DFT results

r2SCAN+D3(BJ) predicts that a two-dimensional structure of ordered W0.25Mo0.75S2 (Cm, #8) (1 monolayer) has an ionization potential of 6.07 eV.
Experimentally, bulk MgTe (F-43m) has a band gap of 3.6 eV. HSEsol gives the (10-10) surface plane of NiAs-type MgTe (18.3 Å thick film) a calculated lowest direct bandgap of 2.064 eV.
DFT-LDA gives a neutral Si vacancy (site 2 of 4) in PdNi3Si4 (Pm) (32-atom cell) an average DOS within approximately ±0.4 eV of the Fermi level of 0.287 states/eV per atom.
DFT (PBEsol) gives Sr3CaZn2N4 (Amm2) an electron band mass of 0.34 mₑ.
r2SCAN+D3(BJ) gives a two-dimensional structure of ordered InTe0.5Se0.5 (R3m, #160) (2-layer) (remark: doubtful) an ionization potential of 5.29 eV.
BLYP gives HfNi2Si2 (I4/mmm, #139) (-1.6% biaxial strain in the (001) plane) an average DOS within approximately ±0.4 eV of the Fermi level of 0.548 states/eV per atom.
rev-vdW-DF2 gives a two-dimensional structure of PbSi3C3Sn (P3m1, #156) (2-layer) (remark: doubtful) a work function Φ of 4.28 eV.
LAK gives GdY2Fe9 (R3m, #160) a calculated bandgap of 0.00 eV.
DFT (PBEsol) predicts that the (110) surface plane of RuCoPtNi (P4mm, #99) (7.4 Å thick film) has a work function Φ of 5.19 eV.
DFT-LDA gives the (10-10) surface plane of CaGa2 (P6_3/mmc, #194) (7.8 Å thick film) a work function Φ of 4.60 eV.
DFT (PBE) gives zinc at the aluminum position in ordered In0.25Ga0.25Al0.5N (P-42m, #111) (Zn doping level: 12.5%) a lattice constant a of 4.620 angstrom, a lattice parameter c of 4.597 angstrom, a mean dopant-site bond length (CN = 4) of 2.062 angstrom and a per-atom volume change ΔV/V0 of 1.010 %.
r2SCAN+D3(BJ) gives a sheet of MnBi2Te4 (R-3m) (2 layers) an EA of 3.99 eV.
rSCAN gives rock-salt AlAs (Fm-3m, #225) a Fermi-level density of states of 0.361 states/eV per atom and an avg. Fermi velocity vF of 7.315 10⁵ m/s.
HSE06 hybrid DFT predicts that the (100) surface plane of RuNiSi2 (P2_1, #4) (13.7 Å thick film) (remark: doubtful) has a work function Φ of 4.35 eV.
GFN1-xTB (tight binding) gives Si2CGe (P-4m2, #115) an average DOS within approximately ±0.4 eV of the Fermi level of 0.040 states/eV per atom.
r2SCAN meta-GGA predicts that In3P2As (Imm2, #44) has a hole effective mass mh* harmonically averaged over directions of 0.119 mₑ.